Computed values

1. orthorhombic BiCaCdK2Sb in No. 24: DFT-LDA (remark: doubtful) direction-averaged hole mass mh (harmonic mean) 0.226 m_0
2. Ba2HfTiRh2Sb4 in C222: HISS+SOC cell volume per atom 26.4 Å³/atom
3. orthorhombic Mo5Ta3 in No. 65: GGA-PBEsol average DOS within approximately ±0.2 eV of the Fermi level 0.514 states/eV per atom, isotropic shear modulus μ (Hill approximation) 108.9 GPa, Young's modulus (Voigt–Reuss–Hill average) 286.1 GPa, VRH Poisson's ratio 0.313, longitudinal sound speed in the polycrystalline material 5.509 km s⁻¹, transverse acoustic velocity vT in polycrystalline form 2.872 km s⁻¹
4. TaNb3V4Al4 in Pmm2, +0.5% biaxial strain in the (001) plane: PET-MAD-S 1.6 (machine-learned potential) strain energy 0.508 meV per atom, mean biaxial stress (tension positive) 0.993 GPa
5. Hf3As4 in I-43d: LAK calculated energy gap 0.00 eV
6. tetragonal AgCuTi4 in No. 123, lattice fixed to that of Ti4AuAg: GGA-PBEsol (remark: without LO-TO splitting) highest-frequency Γ mode without LO–TO splitting 273 cm⁻¹
7. cubic Mg2FeH6 (magnesium iron hydride) in No. 225, at a pressure of 20 GPa: LDA (VWN) electron effective mass 0.88 m_0
8. cubic AlCuRhSc in No. 216: HSE cell volume per atom 15.0 Å³/atom
9. MoPd4 in R-3m, -0.75% biaxial strain in the (0001) plane: MEAM (force field) lowest zone-center optical phonon frequency (negative if imaginary) 55.91 cm⁻¹
10. monoclinic SbTe5 in No. 10: GGA-PBEsol cell volume per atom 31.3 Å³/atom
11. orthorhombic Ca2O4Pd in No. 65: HSE density ρ 4.189 g/cc, average distance from each atom to its closest neighbor 2.117 Å, lattice constant a 6.803 Å, length of lattice vector b 9.182 Å, unit-cell parameter c 3.181 Å, mean nearest-neighbour (NN) distance of calcium for a coordination number of 6 2.341 Å
12. Ir4S3OCl4 in P3m1: HSE06+D3 density ρ 7.523 g/cc, average distance from each atom to its closest neighbor 2.266 Å, lattice constant a 6.805 Å, unit-cell parameter c 5.630 Å, mean nearest-neighbour (NN) distance of sulfur for a coordination number of 3 2.306 Å, mean nearest-neighbour (NN) distance of oxygen for a coordination number of 3 2.083 Å
13. rhombohedral RbSeTl in No. 160, lattice fixed to that of RbTlS: r²SCAN (remark: without LO-TO splitting) highest-frequency Γ mode without LO–TO splitting 150 cm⁻¹
14. CaMgGe in F-43m: HSE calculated energy gap 1.09 eV
15. orthorhombic CoPd5 in No. 65: EAM (force field) isotropic shear modulus μ (Hill approximation) 57.95 GPa, Young's modulus (Voigt–Reuss–Hill average) 158.7 GPa, VRH Poisson's ratio 0.369, longitudinal sound speed in the polycrystalline material 4.931 km s⁻¹, transverse acoustic velocity vT in polycrystalline form 2.244 km s⁻¹, elastic-constant Debye temperature TD 310.9 K
16. trigonal NbP2Pd2 in No. 164: M11-L calculated energy gap 0.00 eV
17. NaO3 in P21: r²SCAN cell volume per atom 13.0 Å³/atom [experimental value: NaO3 (Imm2): volume = 13.33 Å³/atom (diffraction)]
18. monoclinic ordered GaTe0.75Se0.25 in No. 6, sheared by +3% between the [100] and [010] axes: r2SCAN+D3(BJ) (remark: without LO-TO splitting) highest-frequency Γ mode without LO–TO splitting 291 cm⁻¹
19. Ag2CuSiTe4 in I-42m, +3% uniaxial strain along [001], other dimensions held: GGA-PBEsol average DOS within approximately ±0.2 eV of the Fermi level 0.463 states/eV per atom, strain energy 5.841 meV per atom, applied uniaxial stress (σ > 0 for tension) 2.216 GPa
20. SnGe5 in Cm: r²SCAN average DOS within approximately ±0.4 eV of the Fermi level 0.053 states/eV per atom
21. tetragonal BiLiOSe in No. 129: SCAN (remark: doubtful) direction-averaged hole mass mh (harmonic mean) 0.760 m_0
22. monoclinic B3Ca4LaO10 in No. 8, at a pressure of 7.5 GPa: GGA-PBEsol calculated energy gap 4.64 eV
23. wurtzite CdS in P63mc, at 6 GPa: mBEEF calculated direct band gap 2.129 eV [experimental value: CdS (wurtzite, P63mc) at ambient pressure: band gap = 2.45 eV (direct)]
24. tetragonal GeSi3Ti4Y4 in No. 107: GGA-PBEsol longitudinal sound speed in the polycrystalline material 5.769 km s⁻¹, transverse acoustic velocity vT in polycrystalline form 3.192 km s⁻¹, elastic-constant Debye temperature TD 389.7 K